First-principles data

Au3CuIn [Pmmn] was studied in DFT (PBEsol), where its volume equals 17.9 Å³ per atom.
Within MACE-MPA-0 (machine-learned potential), Y3Rh2Ag [P4/mmm] is found to have a volume of 21.8 Å³ per atom.
HfZr₂Sc₃CoBi₂ [#38] was studied in r2SCAN meta-GGA, where its volume equals 22.0 Å³ per atom.
Mg₂Cd₄S₄TeSe [#8] was studied in r2SCAN meta-GGA, where its volume equals 26.6 Å³ per atom.
Within r2SCAN+SOC, Ag₆Au₂Al [#71] is found to have a volume of 17.0 Å³ per atom.
Within r2SCAN+SOC, Ru₂GeSi [#225] is found to have a volume of 13.0 Å³ per atom.
Within PET-MAD-S 1.6 (machine-learned potential), Mg₃Zn₄Cd₂Se₉ [#8] is found to have a volume of 25.2 Å³ per atom.
Within MACE-MPA-0+D3(BJ) (machine-learned potential), CuAlSeTe [Cc] is found to have a volume of 24.1 Å³ per atom.
Within SevenNet-l3i5 (machine-learned potential), Al₅P₂As₂Sb [#160] is found to have a volume of 23.5 Å³ per atom.
UAs [Fm-3m] was studied in r2SCAN meta-GGA (remark: doubtful), where its volume equals 26.2 Å³ per atom. Experiment gives it a volume of 23.96 Å³/atom (diffraction).
MnAl₂O₄ spinel was studied in r2SCAN meta-GGA (remark: not the ground state), where its volume equals 9.8 Å³ per atom.
Ta₃Ru₄Ga [#12] was studied in r2SCAN meta-GGA, where its volume equals 15.1 Å³ per atom.
InSbSSe₂ [#156] was studied in rVV10, where its volume equals 26.5 Å³ per atom.
Ge₃C [#166] was studied in DFT (PBEsol), where its volume equals 17.2 Å³ per atom.
CdMg₃Zn₂Te₆ [#8] was studied in r2SCAN meta-GGA, where its volume equals 32.2 Å³ per atom.
Within DFT (PBEsol), Au₃In [#59] is found to have a volume of 17.9 Å³ per atom. Experimentally, Au3In (Pmmn) has a volume of 17.98 Å³/atom (diffraction).
ScPd₂Cu [#139] was studied in MACE-MPA-0 (machine-learned potential), where its volume equals 15.7 Å³ per atom.
LiScTiRuO₆ [#4] was studied in DFT (PBEsol), where its volume equals 10.0 Å³ per atom.
Sc₂Rh₄ZnCd [#123] was studied in DFT (PBEsol), where its volume equals 15.3 Å³ per atom.
La₃Pd₂Sn₄ [#12] was studied in DFT (PBEsol), where its volume equals 25.7 Å³ per atom.
YGe₃ [#63] was studied in r2SCAN meta-GGA, where its volume equals 20.7 Å³ per atom.
ZrW₂Cr₃N₆ [#149] was studied in MACE-MPA-0 (machine-learned potential), where its volume equals 9.7 Å³ per atom.
ScAsO3 [R3m] was studied in HSE06 hybrid DFT, where its volume equals 14.6 Å³ per atom.
Within DFT (PBEsol), IrAu₂Zn₅ [#69] is found to have a volume of 14.4 Å³ per atom.